First-principles data

Q: What does PET-OMat-S (machine-learned potential) give for trigonal NiAu2InSn (space group P3m1)?
A: The lowest q = 0 optical phonon frequency ν_opt (minus sign if imaginary) is 34.83 1/cm.

Q: What does DFT (PBEsol) give for SrHfBi2Sb2 (space group Aem2) (+3% biaxial strain in the (100) plane, other dimensions held)?
A: The density of states within about 0.4 eV of the Fermi energy is 0.563 states/eV per atom and the average in-plane normal stress (+ tensile, − compressive) is 3.511 GPa.

In experiments on Ba0.5Sr0.5TiO3 (alloy, Pm-3m), the smallest direct gap is 3.96 eV (film, optical transmittance).
Task: estimate the RPBE result for tetragonal ordered Ba0.5Sr0.5TiO3 (space group P4mm) (under uniaxial strain of +2.4% in the [100] direction, other dimensions fixed).
Answer: calculated lowest direct band-gap energy E_dir 2.377 eV

Task: estimate the DFT (PBE) result for a 2D sheet of ordered W0.5Mo0.5S2 (lattice parameters set to WMoSe4 values).
Answer: E_vac − E_CBM 4.76 eV

Task: estimate the PBE+U result for monoclinic Li3CrB2O6 (space group P21/c).
Answer: a-axis lattice constant 4.767 Å, cell length b 5.790 Å, c 9.310 Å and β angle of the conventional unit cell 120.1 °

Task: estimate the DFT (PBEsol) result for Zr4Co4Sb3As (space group P-43m).
Answer: reciprocal of the direction-averaged inverse hole effective mass 1.339 m0

Task: estimate the PBE+D3(BJ) result for rhombohedral InSbSTe2 (space group R3m).
Answer: crystallographic density D_x 6.253 g cm⁻³, ⟨d_NN⟩ 2.853 Å, a-axis lattice constant 4.104 Å, c 28.61 Å and ⟨d⟩ from the In site to its 3 NNs 2.645 Å

Task: estimate the DFT (PBE) result for monoclinic ordered Sn0.5Ge1.5SiN4 (space group Pm).
Answer: calculated lowest direct band-gap energy E_dir 2.066 eV

Task: estimate the PBE+D3(BJ) result for Zn2NCl (space group P3m1) (remark: without LO-TO splitting).
Answer: ω_max(Γ) 585 1/cm

Task: estimate the PET-OMat-S (machine-learned potential) result for InGa2N3 (space group Cm) (-3% biaxial strain in the (001) plane).
Answer: volume per atom 12.6 A^3/atom

Task: estimate the PET-OMat-S+D3(BJ) (machine-learned potential) result for monoclinic ordered Mg2Cd0.5Zn0.5As2 (space group Pm) (biaxially strained by -0.5% in the (100) plane).
Answer: volume per atom 20.2 A^3/atom

Task: estimate the HSE06@PBE result for a 2D sheet of ordered InSe0.75S0.25 (remark: doubtful).
Answer: ionization energy 6.50 eV